DFT results

- AlB2-type YB2 (P6/mmm): TM D(E) averaged from about 0.4 eV below to about 0.4 eV above E$_F$ 0.330 states/eV per atom
- Hf3VCN3 (Pmmm): DFT-PBEsol computed VBM–CBM gap 0.00 eV
- ordered Sn$_{0.25}$Si$_{0.25}$Ge$_{0.5}$ (Fmm2, no. 42), +4.5% biaxial strain in the (010) plane: WC computed VBM–CBM gap 0.00 eV
- Cu$_3$RhHf$_2$ (P4mm, no. 99): DFT-HSE06 computed VBM–CBM gap 0.00 eV
- Sn$_4$HgS$_5$ (R$\bar{3}$m, no. 166): B1WC computed minimum direct energy gap 0.263 eV
- Ni2Ge (P63/mmc), +0.5% biaxial strain in the (11-20) plane: HISS mean atomic volume 11.3 Å^3/atom
- SnNiPd (P4$_2$/mmc, no. 131): PET-OMat-S (machine-learned potential) Hill-averaged shear modulus G$_H$ 28.38 GPa, VRH Young's modulus 78.71 GPa, single-crystal elastic constant C11 185.7 GPa, single-crystal elastic constant C12 38.67 GPa, single-crystal elastic constant C13 109.8 GPa, single-crystal elastic constant C33 187.1 GPa
- In4AlBi5 (I-4): DFT-PBEsol D(E) averaged from about 0.4 eV below to about 0.4 eV above E$_F$ 0.105 states/eV per atom
- WZrSSe$_3$ (P3m1, no. 156): rVV10 D(E) averaged from about 0.2 eV below to about 0.2 eV above E$_F$ 0.348 states/eV per atom, Hill-averaged shear modulus G$_H$ 20.39 GPa, VRH Young's modulus 53.25 GPa, single-crystal elastic constant C11 132.3 GPa, single-crystal elastic constant C12 53.86 GPa, single-crystal elastic constant C13 12.10 GPa
- Rb2NaInI4 (P2/m): PET-OMat-S (machine-learned potential) (remark: without LO-TO splitting) highest-frequency Γ mode without LO–TO splitting 103 cm^-1
- HfNa$_2$I$_6$ (R$\bar{3}$, no. 148): HSE06+D3 softest optical mode frequency at q = 0 (negative if unstable) 24.12 cm^-1
- ordered InSb$_{0.75}$P$_{0.25}$ (Cm, no. 8): PET-MAD-S 1.6 (machine-learned potential) mean atomic volume 32.5 Å^3/atom
- L12 trinickel aluminide, -0.8% biaxial strain in the (001) plane: DFT-r2SCAN D(E) averaged from about 0.2 eV below to about 0.2 eV above E$_F$ 0.556 states/eV per atom, ⟨v$_F$⟩ 3.161 10⁵ m/s, spin polarization near E$_F$ -62.55 %, max. atomic spin moment m$_s$ 0.348 μB, energy difference ΔE with respect to the unstrained lattice 1.114 meV per atom, average in-plane normal stress (+ tensile, − compressive) -2.058 GPa; vs lab value: unstrained Ni3Al (cubic Cu3Au type (L1_2), Pm-3m): ordered moment 0.075 μB (for Ni, magnetisation)
- SnZnAuTi (Pmmm, no. 47): vdW-DF mean atomic volume 19.0 Å^3/atom
- Zn$_4$HgSeTe$_4$ (Cm, no. 8), +0.75% biaxial strain in the (001) plane: DFT-HSE06 mean atomic volume 29.1 Å^3/atom
- Li$_2$KSbS$_4$ (I$\bar{4}$2m, no. 121): DFT-HSE06 single-crystal elastic constant C33 26.56 GPa, single-crystal elastic constant C44 15.76 GPa, VRH Poisson's ratio 0.269, aggregate compressional wave velocity V$_P$ 4.144 km s⁻¹, polycrystalline shear wave velocity 2.329 km s⁻¹, Θ$_D$ (elastic) 266.7 K